[DFT (PBE)] trigonal elemental selenium (remark: doubtful): cell volume per atom = 28.9 A^3/atom [measured: volume = 27.10 Å³/atom (diffraction)]
[PBE+D4] LiHgB2C2 (space group P-3m1): cell volume per atom = 10.3 A^3/atom
[DFT (LDA)] Pb2HfSnO6 (space group P4/mmm): cell volume per atom = 13.5 A^3/atom
[EAM (force field)] B2 CoTi (space group Pm-3m): cell volume per atom = 14.2 A^3/atom
[PET-OMAD-S (machine-learned potential)] In3GaO6 (space group R3): cell volume per atom = 11.9 A^3/atom
[DFT (PBEsol)] Mg2SnGeO6 (space group R3): cell volume per atom = 10.5 A^3/atom
[DFT (PBE)] T-La2CuO4 (space group I4/mmm): cell volume per atom = 13.7 A^3/atom [measured: La2CuO4 (Cmce): volume = 13.63 Å³/atom (diffraction)]
[DFT (PBE)] Bi2CS (space group Cm): cell volume per atom = 21.9 A^3/atom
[DFT (PBE)] ScAgTe2 (space group R3m): cell volume per atom = 29.9 A^3/atom
[DFT (PBEsol)] Ba3SrTa2O9 (space group P-3m1): cell volume per atom = 15.4 A^3/atom [measured: Ba3SrTa2O9 (P63/mmc): volume = 16.34 Å³/atom (diffraction)]
[DFT (PBE)] CuGaO2 (copper(I) gallium oxide) (space group P3m1): cell volume per atom = 12.5 A^3/atom [measured: CuGaO2 (R-3m): volume = 11.32 Å³/atom (diffraction)]
[PW91] 4H-carborundum (space group P6_3mc), +2.4% [1-100] uniaxial strain: cell volume per atom = 10.7 A^3/atom [measured: unstrained SiC (27-layer polytype, R3m): volume = 10.34 Å³/atom (diffraction)]
[SevenNet-l3i5 (machine-learned potential)] Sr2ZrHfO6 (space group P4/mmm): cell volume per atom = 14.5 A^3/atom
[DFT (PBEsol)] HfGeSi4N8 (space group Pm): cell volume per atom = 11.7 A^3/atom
[DFT (PBEsol)] InBAlN3 (space group P2_1): cell volume per atom = 9.9 A^3/atom
[DFT (LDA)] InGaSSe (space group P-6m2), -2% [0001] uniaxial strain: cell volume per atom = 23.8 A^3/atom
[DFT (PBE)] TiTaSi2 (space group Pmm2): cell volume per atom = 15.3 A^3/atom
[rev-vdW-DF2] GeC3 (space group P-4m2): cell volume per atom = 8.7 A^3/atom
[DFT (r2SCAN)] NaO (disodium peroxide) (space group P4_2/mmc): cell volume per atom = 16.0 A^3/atom [measured: NaO (P-62m): volume = 12.40 Å³/atom (diffraction)]
[PW91] Zn2SSe (space group R3m), +1.2% [0001] uniaxial strain: cell volume per atom = 21.9 A^3/atom
[PET-OMat-S (machine-learned potential)] WO3 (tungstic oxide) (space group P4/nmm), +0.75% [001] uniaxial strain: cell volume per atom = 14.4 A^3/atom [measured: unstrained WO3 (P4/nmm): volume = 13.83 Å³/atom (diffraction)]
[DFT (PBE)] MoPt2Si3 (space group Pmc2_1), -1.5% [001] uniaxial strain: cell volume per atom = 14.8 A^3/atom [measured: unstrained MoPt2Si3 (Pmc21): volume = 14.57 Å³/atom (293 K, diffraction)]
[DFT (PBE)] ZnMn2Te4 (space group Fd-3m): cell volume per atom = 27.3 A^3/atom
[DFT (r2SCAN)] LaBiAl2O6 (space group P4_2/mcm), under an applied pressure of 16 GPa: cell volume per atom = 10.1 A^3/atom
[DFT (PBEsol)] SnGe2N4 (space group R3m): cell volume per atom = 11.1 A^3/atom
[WC] wurtzite gallium(III) phosphide: cell volume per atom = 20.6 A^3/atom [measured: GaP (F-43m): volume = 20.24 Å³/atom (diffraction)]
[MACE-MPA-0 (machine-learned potential)] Co2CrFe3O8 (space group R-3m), (0001) biaxial strain, ε = -0.75%: cell volume per atom = 11.1 A^3/atom
[DFT (LDA)] Hf2Nb2CN3 (space group I4/mmm), under an applied pressure of 10 GPa: cell volume per atom = 10.6 A^3/atom
[DFT (PBEsol)] delafossite copper scandium oxide (space group R-3m): cell volume per atom = 12.6 A^3/atom [measured: volume = 12.75 Å³/atom (diffraction)]
[revPBE] simple cubic elemental bismuth: cell volume per atom = 35.8 A^3/atom [measured: Bi (R-3m): volume = 35.07 Å³/atom (78 K, diffraction)]
[PET-OMAD-S (machine-learned potential)] cubic lead hafnium oxide (space group Pm-3m), under an applied pressure of 3 GPa: cell volume per atom = 13.6 A^3/atom [measured: PbHfO3 (Pbam) at ambient pressure: volume = 14.12 Å³/atom (diffraction)]
[DFT (PBEsol)] MgGdIr4 (space group F-43m): cell volume per atom = 17.0 A^3/atom